DFT results

formula, space group, system, method, remark, result, experiment
tetragonal Al1 Ca5 In4, P4/mmm, constrained to the Ca5Mg4Al lattice, DFT-r2SCAN, -, compression modulus 27 GPa, -
monoclinic La2 Li1 O6 Ta1, P21/c, -, r2SCAN+D3(BJ)-ATM, -, heat of formation -3.43 eV per atom, -
hexagonal Ba1 Cd2, P6/mmm, -, PET-OMAD-S (machine-learned potential), -, compression modulus 28 GPa, -
orthorhombic Cd3 S1 Te2, Imm2, constrained to the Hg3STe2 lattice, DFT-r2SCAN, -, harmonic mean of the directional hole effective masses 0.231 m0, -
Mn3CoGa4, P4/mmm, -1% biaxial strain in the (110) plane, DFT-PBEsol, -, lattice constant a 2.723 Å; unit-cell edge length c 13.48 Å; crystal density 8.355 g/cm³; average nearest-neighbor distance 2.527 Å; shortest center-to-vertex distance in the Ga coordination polyhedron 2.445 Å; distance from gallium to the furthest atom in its first coordination sphere 2.723 Å, -
cubic Ca2 O6 Sc1 Ta1, Fm-3m, constrained to the ScPb2TaO6 lattice, BEEF-vdW, -, CBM effective mass 0.62 m0, -
orthorhombic Mo2 Pt1 Rh1, Cmmm, "+6.75% shear, axes [100] and [010]", DFT-r2SCAN, -, average nearest-neighbor distance 2.715 Å; shortest center-to-vertex distance in the Pt coordination polyhedron 2.715 Å; distance from platinum to the furthest atom in its first coordination sphere 2.850 Å, -
orthorhombic Fe1 Nb2 Ta3, Cmmm, "AFM, alternating (010) planes", DFT-PBEsol, -, magnetic moment per atom 0.00 Bohr magnetons per atom, -
thiourea (CH4N2S) phase VI, Pnma, P = 4 GPa, HSE06+D3, -, cell volume per atom 8.9 Å^3/atom, -
Cu3Rh2PtNi2, Cm, -, DFT-PBEsol, -, cell volume per atom 12.2 Å^3/atom, -
cubic Au1 Nb3, Pm-3n, +1.5% strain applied along the [001] axis, rMS-RPBEl, -, N(E) within ~0.2 eV of EF 1.464 states/eV per atom, -
trigonal Nb1 Se2 Sn2 Te4, P3m1, -, r2SCAN+D3(BJ), -, cell volume per atom 28.5 Å^3/atom, -
SnSSe, Pm, -, r2SCAN+rVV10, -, calculated E_gap 1.04 eV, "SnSSe (alloy, P-3m1): band gap 1.59 eV (nanostructure, diffuse reflectance)"
K4HgP2, R-3m, -, DFT-r2SCAN, -, cell volume per atom 35.8 Å^3/atom, volume 35.78 Å³/atom (diffraction)
tetragonal Au1 Br4 Cl2 Cu1 Rb2, I4/mmm, -, DFT-HSE06, -, lattice constant a 7.644 Å; unit-cell edge length c 10.93 Å; crystal density 4.274 g/cm³; average nearest-neighbor distance 2.644 Å, -
hexagonal C2 Pb1 Si1 Ti4, P-6m2, -, DFT-r2SCAN, -, cell volume per atom 14.2 Å^3/atom, -
tetragonal As1 Nb1 Sn1, P4/nmm, -, DFT-PBEsol, -, cell volume per atom 19.5 Å^3/atom, -
rhombohedral C1 Pb2 Si7, R3m, constrained to the Sn2Si7C lattice, TASK, -, N(E) within ~0.2 eV of EF 0.117 states/eV per atom, -
YNi4B, P6/mmm, +0.5% biaxial strain in the (0001) plane, SevenNet-l3i5 (machine-learned potential), -, strain energy 0.506 meV atom⁻¹; mean in-plane stress σ∥ (positive = tensile) 1.296 GPa, -
trigonal Al5 B2 N8 Sc1, P3m1, -, PET-OMat-S (machine-learned potential), -, heat of formation -1.13 eV per atom, -
tetragonal Ca1 O6 Ta2, P4/mmm, constrained to the SrTa2O6 lattice, DFT-HSE06, -, compression modulus 206 GPa, -
rhombohedral Ca1 I6 Li2 Mg1, R3, -, DFT-HSE06, -, calculated minimum direct band gap 4.482 eV; harmonic mean of the directional hole effective masses 0.729 m0, -
monoclinic Br3 Cs2 I2 In3, C2/m, -, SevenNet-0 (machine-learned potential), doubtful: it relaxed to a cell whose proportions differ from the given one's by over 8%, heat of formation -1.15 eV per atom, -
tetragonal Ag1 Mg1 Rb1 Te2, I-4m2, -, DFT-r2SCAN, -, CBM effective mass 0.19 m0, -
Pb4SSe2Te, R3m, -, r2SCAN-L, -, cell volume per atom 30.2 Å^3/atom, -
tetragonal B2 Zr3, P4/mbm, -, OFR2, -, cell volume per atom 15.0 Å^3/atom, -
monoclinic Cd5 La2 Zn3, C2, -, optB88-vdW, -, N(E) within ~0.2 eV of EF 0.591 states/eV per atom, -
orthorhombic Co1 Ni1 Ru6, Cmmm, -, PBEsol+DMFT, -, max. long-lived d moment (PM state) 1.313 Bohr magnetons; max. d-shell μ_inst 1.804 Bohr magnetons; quasi-particle mass in units of the bare band mass 2.175, -
NiN4H6O4, C2/m, at 6 GPa, GAM, -, CBM effective mass 1.40 m0, -
orthorhombic Nb5 Sn1, Cmmm, -, PET-MAD-S 1.6 (machine-learned potential), -, cell volume per atom 18.6 Å^3/atom, -
cubic Hf1 Ta1, Pm-3m, "biaxial ε∥ = -2.25%, (001) plane", HSEsol, doubtful, strain energy -7.242 meV atom⁻¹, -
Nb2Cr3Mo4, P-3m1, -, DFT-HSE06, -, heat of formation 0.44 eV per atom, -